According to LDA, A15 V3Au (Pm-3n, #223) has a DOS within ~0.4 eV of E_F of 1.375 states/eV per atom.
According to optB86b-vdW, Fe3Ge (Pm-3m) has a DOS within ~0.4 eV of E_F of 0.957 states/eV per atom and a highest spin moment of any atom of 2.187 μ_B. Experimentally, it has an ordered moment of 2.2 μB (for Fe, magnetization and Mossbauer spectroscopy).
At the PBEsol+D3(BJ)-ATM level, the point defect N(O) (next to 2 Sc and 1 W) in Sc2WBiO8 (Cmmm, #65) (on 1 of 16 sublattice sites) shows a DOS within ~0.4 eV of E_F of 0.149 states/eV per atom.
According to HSE06, Ga substituting for Si in β-ZrSi (Cmcm) (1 in 12) has a DOS within ~0.4 eV of E_F of 0.244 states/eV per atom.
At the HSE06 level, the point defect N(i)[0] in PtAu (P4/nmm, #129) (simulation box of 36 atoms) shows a DOS within ~0.4 eV of E_F of 0.455 states/eV per atom.
According to r2SCAN+rVV10, Zn substituting for Mg (site 4 of 4) in Ca3Mg7Ag4 (C2/m) (1 in 21) has a DOS within ~0.4 eV of E_F of 0.491 states/eV per atom.
According to LDA, the point defect Au(Cu) (site 5 of 5) in AgCu7 (P2/m, #10) (on 1 of 28 sublattice sites) has a DOS within ~0.4 eV of E_F of 0.279 states/eV per atom.
At the revTPSS level, Pb2CuO3 (Immm) shows a DOS within ~0.4 eV of E_F of 0.171 states/eV per atom.
At the PBEsol level, VMnCo2 (Fm-3m, #225) shows a DOS within ~0.4 eV of E_F of 0.882 states/eV per atom, a near-E_F spin polarization of 28.37 % and a highest spin moment of any atom of 2.945 μ_B.
At the TM level, FeTi2Si2 (C2/m, #12) (remark: doubtful: the average over energy may be far from the value at the Fermi level itself, and can even change the other way) shows a DOS within ~0.4 eV of E_F of 0.642 states/eV per atom.
At the HSEsol level, Ti10PdSb5 (C2, #5) shows a DOS within ~0.4 eV of E_F of 0.544 states/eV per atom.
According to PBEsol, a neutral Ti vacancy in Ti2Mo2C3 (R-3m) (28-atom cell) has a DOS within ~0.4 eV of E_F of 0.339 states/eV per atom.